First-principles data

Pb₃In₂O₅Se (No. 123)
functional: LDA
volume: 16 A^3/atom

Zr₅Al (No. 65)
functional: SOGGA11
volume: 22 A^3/atom

La₂Ag₂SbP (No. 187)
functional: r²SCAN
volume: 25 A^3/atom

ordered Hf₀.₅Zr₁.₅Pd (No. 99), pressurized to 2 GPa
functional: WC
volume: 19 A^3/atom

CdMgSTe (Pmm2)
functional: HSE06
volume: 29 A^3/atom

Ba2HfTaO6 (Fm-3m)
functional: r²SCAN
volume: 14 A^3/atom

CaAl₂Se₄ (No. 97)
functional: r²SCAN
volume: 25 A^3/atom

Y₂HfAs₃ (No. 164)
functional: HSE06
volume: 23 A^3/atom

wurtzite-stannite Cu₂HgGeS₄ (No. 31)
functional: PBEsol
volume: 19 A^3/atom
measured: Cu2HgGeS4 (I-42m): volume 19.84 Å³/atom (diffraction)

WGa (No. 63)
functional: PBEsol
volume: 15 A^3/atom

TaNi3 (Pm-3n)
functional: r²SCAN
volume: 12 A^3/atom
measured: TaNi3 (Pmmn): volume 12.22 Å³/atom (diffraction)

Sc2HfInC (P4/mmm)
functional: PET-OMAD-S (machine-learned potential)
volume: 18 A^3/atom

VGeP (No. 107)
functional: PBEsol
volume: 13 A^3/atom

EuCo₂Ge₂ (No. 139)
functional: HSE06
volume: 17 A^3/atom

Be₄IrAl (No. 216)
functional: MS0
volume: 9 A^3/atom

TiSnTe₄ (No. 156), -1.5% equibiaxial strain in (0001)
functional: LDA
volume: 27 A^3/atom

L11 PdPt
functional: PET-MAD-S 1.6 (machine-learned potential)
volume: 15 A^3/atom

TiPtNi2 (Cmcm)
functional: EAM (force field)
volume: 13 A^3/atom

NiAs-type magnesium selenide
functional: r²SCAN
volume: 20 A^3/atom

ordered AlP₀.₅As₀.₅ (No. 160), +0.75% equibiaxial strain in (0001)
functional: GFN1-xTB (tight binding)
volume: 22 A^3/atom

BaZnGaSi₂ (No. 119)
functional: rev-vdW-DF2
volume: 21 A^3/atom

GdTmIn (No. 194)
functional: r²SCAN
volume: 29 A^3/atom

kesterite-type Cu₂ZnGeTe₄
functional: BEEF-vdW
volume: 29 A^3/atom

SnPt₃S₈ (No. 12)
functional: r2SCAN+D3(BJ)-ATM+SOC
volume: 20 A^3/atom

ScNbO4 (F-43m)
functional: HSE06
volume: 28 A^3/atom

NiAu₅Sn₆ (No. 148)
functional: PBEsol
volume: 21 A^3/atom

Sc₆Al₂CN (No. 225), [111] axis strained uniaxially by +2.4%
functional: PET-OMAD-S (machine-learned potential)
volume: 18 A^3/atom

TiWRuAl3 (Amm2)
functional: GAM
volume: 15 A^3/atom

Sn4Pb (I4/m)
functional: SOGGA
volume: 27 A^3/atom

silicon ditelluride (No. 227)
functional: HSE06
volume: 27 A^3/atom

SrNi₂Al₉ (No. 191)
functional: r²SCAN
volume: 17 A^3/atom

In₄BAs₂PSb₂ (No. 8)
functional: r2SCAN+rVV10
volume: 26 A^3/atom